- PbO (lead(II) oxide) (space group Pmn2₁), 2D sheet, layer count 3: HSE06@PBE calculated electronic band gap 2.78 eV [experimental value: bulk PbO (tetragonal, P4/nmm): band gap = 1.9 eV (indirect)]
- Cd₄Te₃S (space group P-43m): PBE maximum zone-centre vibrational frequency of the computational cell 219.1 1/cm
- TiRu (space group R-3m): PET-OMat-S (machine-learned potential) mean atomic volume 14.6 A^3/atom [experimental value: TiRu (Pm-3m): volume = 14.47 Å³/atom (diffraction)]
- Sc2In2AlN5 (space group R3m), neutral In vacancy (site 2 of 2), 40-atom cell, from the pure elements: PBEsol E_f 4.50 eV
- FeB-type zirconium monogermanide: AM05 (remark: doubtful) electronic density of states near the Fermi level (within about 0.2 eV) 0.226 states/eV per atom
- C49 zirconium disilicide, substitutional germanium impurity at the silicon site (next to 4 Si and 4 Zr), 12.5% Ge doping: r2SCAN a-axis length 3.705 Å, unit-cell edge length b 14.90 Å, unit-cell edge length c 3.680 Å, mean dopant–neighbour distance over the 8 closest atoms 2.728 Å, volume change per atom 1.078 %
- PdRuGe₂ (space group Pmn2₁), (0 1 0)-oriented surface, 17.4 Å thick film: PW91 (remark: doubtful: it includes the strain energy of another functional's geometry) surface energy 1.85 J m-2
- In₂AlGa₃N₆ (space group P31m), (10-10)-oriented surface, 4.9 Å thick film: PBEsol ionization potential (IP) 5.18 eV
- MoWC₂ (space group P-6m2), (11-20)-oriented surface, 7.2 Å thick film: BLYP (remark: doubtful) electronic density of states near the Fermi level (within about 0.2 eV) 0.409 states/eV per atom
- ZnCd₄S₅ (space group Cm): PET-OMAD-S (machine-learned potential) mean atomic volume 23.5 A^3/atom
- ZrHf₃Se₈ (space group P2/m), neutral selenium vacancy (site 4 of 4), calculated in a cell of 24 atoms: LDA (remark: doubtful: the moment doesn't fit the electron count, so bands are partly filled on this k-mesh) total spin magnetic moment of the cell 1.262 μ_B, maximum local spin moment 0.153 μ_B
- HfTiO₄ (hafnium titanate) (space group I4₁md): RPBE (remark: doubtful: it includes the strain energy of another functional's geometry) mixing enthalpy with respect to P42/mnm TiO₂ and P42/mnm HfO₂ 19.54 meV atom⁻¹
- Al₃GaZn₂O₈ (space group R-3m), substitutional fluorine impurity at the oxygen site (next to 2 Al, 1 Ga and 1 Zn), 1 in every 16 substituted: PBE (remark: doubtful: it includes the strain energy of another functional's geometry) substitution energy 1.67 eV
- Cs₂PdCl₄ (cesium tetrachloropalladate(II)) (space group P4/mmm), substitutional indium impurity at the palladium site, 1 in every 4 substituted: PBEsol a-axis length 7.550 Å, unit-cell edge length c 4.505 Å, mean dopant–neighbour distance over the 4 closest atoms 2.632 Å, volume change per atom 2.080 %
- NbW2CN2 (space group P3m1), Ti substituting for Nb, 1 in 4: PBE electronic density of states near the Fermi level (within about 0.4 eV) 0.243 states/eV per atom
- Pb₂ZrTiO₆ (PZT 50/50) (space group I4mm), substitutional scandium impurity at the zirconium site, 1 in every 4 substituted: PBE calculated maximum gap around the Fermi energy 2.119 eV, calculated HOMO-LUMO energy gap ΔEHL 0.000 eV
- AlGaAs₂ (space group P3m1), (11-20)-oriented surface, 6.0 Å thick film: HSE06@PBE ionization potential (IP) 5.76 eV
- Al₂AsSb (space group R3m), substitutional tin impurity at the aluminum site (next to 3 As and 1 Sb), 1 in every 14 substituted: PBE0 (remark: doubtful) total spin magnetic moment of the cell 1 μ_B
- Si₃C₂Sn (space group Cm): rev-vdW-DF2 (remark: doubtful) electronic density of states near the Fermi level (within about 0.4 eV) 0.115 states/eV per atom
- InSb (indium antimonide) (space group Pmmn), (0 1 0)-oriented surface, 8.8 Å thick film: LDA electronic density of states near the Fermi level (within about 0.2 eV) 0.401 states/eV per atom
- Al₅GaN₆ (space group Cm), neutral antisite gallium on the aluminum sublattice (site 3 of 5), calculated in a cell of 36 atoms: PBE mean outward relaxation of the nearest neighbours around the defect 0.053 Å, displacement d_max of the most displaced host atom 0.060 Å
- Mo (molybdenum), substitutional magnesium dopant, 1 in every 32 substituted: LDA substitution energy 0.63 eV
- GaAlIn₂O₆ (space group Cm): PBE+D3(BJ) (remark: doubtful: it includes the strain energy of another functional's geometry) mixing enthalpy with respect to Cm InGaO₃ and Cm InAlO₃ -6.200 meV atom⁻¹
- HfMoN2 (space group P-6m2): SevenNet-l3i5 (machine-learned potential) heat of formation -1.03 eV per atom